DFT results

HfTi₂ [P6/mmm, no. 191] by DFT-r2SCAN => net magnetic moment 0.00 μB/atom
C₄Hf₂MoTa [R3̄m, no. 166] by DFT-r2SCAN => density 12.35 g/cm³, energy above competing phases 9 meV/atom, cohesive energy 7.88 eV/atom, states at Fermi level 0.17 per eV per atom
NdNi₄Th [P6/mmm, no. 191] by DFT-PBEsol => shear modulus 23 GPa, Young's modulus 64 GPa
BaCa3(O2)4 [P2/c] by DFT-r2SCAN => theoretical band gap 3.05 eV
orthorhombic disilver sulfate(011) surface by DFT-r2SCAN => surface energy 0.37 J/m2
Hf5TiN5 [C2/m] by DFT-r2SCAN => formation energy -1.72 eV/atom
alpha-O₄TeV(110) surface by r2SCAN+D4 => surface energy 0.62 J/m2
NdInO3 [Pnma] by DFT-HSE06 (remark: 4f levels left out) => theoretical least direct gap 4.24 eV; vs experimental value: optical gap = 4.13 eV (powder, diffuse reflectance)
Al₂MoO₆ [P4₂/mnm, no. 136] by DFT-HSE06 => theoretical band gap 2.21 eV
IrPt₃Si₂ [I4̄2d, no. 122] by DFT-r2SCAN => bulk modulus 246 GPa
F₂N₄Y₅ [P3̄m1, no. 164] by r2SCAN+rVV10 => formation energy -2.58 eV/atom
CaI₄LiNa [Pnma, no. 62] by an estimate of Ce³⁺'s light (PBEsol ΔSCF and a learned potential's force constants, scaled to measurement) => estimated energy of Ce³⁺'s 5d-4f emission 3.26 eV
B₄O₈Th(201̄) surface [C2/c, no. 15] by DFT-r2SCAN => surface energy 1.08 J/m2
CdSe2O5 [C2/c], As on Se's site by the study of a defect (r2SCAN+rVV10, against HSE06's band edges, with one trapped carrier's self-interaction removed) => dopant's formation energy in mid-gap 1.04 eV
AlGa₃O₆(0001) surface [R3̄, no. 148] by DFT-r2SCAN => adsorption energy of whole H2 in r2SCAN -0.12 eV
Na₄O₅Sb₂ [P1̄, no. 2] by DFT-HSE06 => theoretical least direct gap 3.33 eV
TlBi7V8O32 [P1], no spin by DFT-r2SCAN => density 6.77 g/cm³, cohesive energy 5.11 eV/atom
VNi5 [P2/m] by DFT-r2SCAN => formation energy -0.05 eV/atom
AlCuLiMg [I4̄m2, no. 119] by DFT-r2SCAN => theoretical band gap 0.00 eV
Cu₂Ge₃I₁₂Zn₂ [C2/m, no. 12] by r2SCAN+rVV10 => shear modulus 11 GPa, Young's modulus 27 GPa
KErTe2 [R-3m] by DFT-HSE06 (remark: 4f levels left out) => theoretical least direct gap 3.08 eV, theoretical band gap with spin-orbit coupling 1.64 eV
C₃Lu₂Sc₂ [I2₁3, no. 199] by r2SCAN+rVV10 => density 7.80 g/cm³, energy above competing phases 17 meV/atom, cohesive energy 6.41 eV/atom
Br₂I₄LaY [C2, no. 5] by r2SCAN+U ΔSCF, scaled to measurement => estimated energy of Ce³⁺'s lowest 4f-5d absorption 3.24 eV
ArHgXe₃₄(112̄1) surface [P6̄m2, no. 187] by r2SCAN+rVV10 => surface energy 0.07 J/m2
Ac₃IrMg [R3m, no. 160] by r2SCAN+rVV10 => mean surface energy of the equilibrium shape 0.81 J/m², share of the equilibrium shape on its main form of face 48 %, flatness of the equilibrium shape 1, elongation of the equilibrium shape 1.03, sphericity of the equilibrium shape 0.94, formation energy of a 5 nm particle -0.157 eV per atom
Cl₆LuSc [R3̄, no. 148] by DFT-r2SCAN => net magnetic moment 0.00 μB/atom
BaK₂O₄ [C2/m, no. 12] by DFT-HSE06 => theoretical band gap 3.97 eV
Ba₂In₂O₃Sc₈Si₂ [I4/mmm, no. 139] by DFT-r2SCAN => volume 20.3 Å³/atom
zinc antimonate(110) surface [P4₂/mnm, no. 136] by DFT-r2SCAN => surface energy 1.25 J/m2
defect chalcopyrite cadmium selenogallate by r2SCAN+rVV10 => formation energy -0.73 eV/atom
GeKPt₂ [I4/mcm, no. 140] by DFT-r2SCAN => density 7.70 g/cm³, energy above competing phases 182 meV/atom, cohesive energy 4.30 eV/atom, states at Fermi level 0.48 per eV per atom
sulfur(VI) fluoride [P3̄m1, no. 164] by r2SCAN+rVV10 => bulk modulus 13 GPa; vs experimental value: SF6 (phase not stated): bulk modulus = 2.62 GPa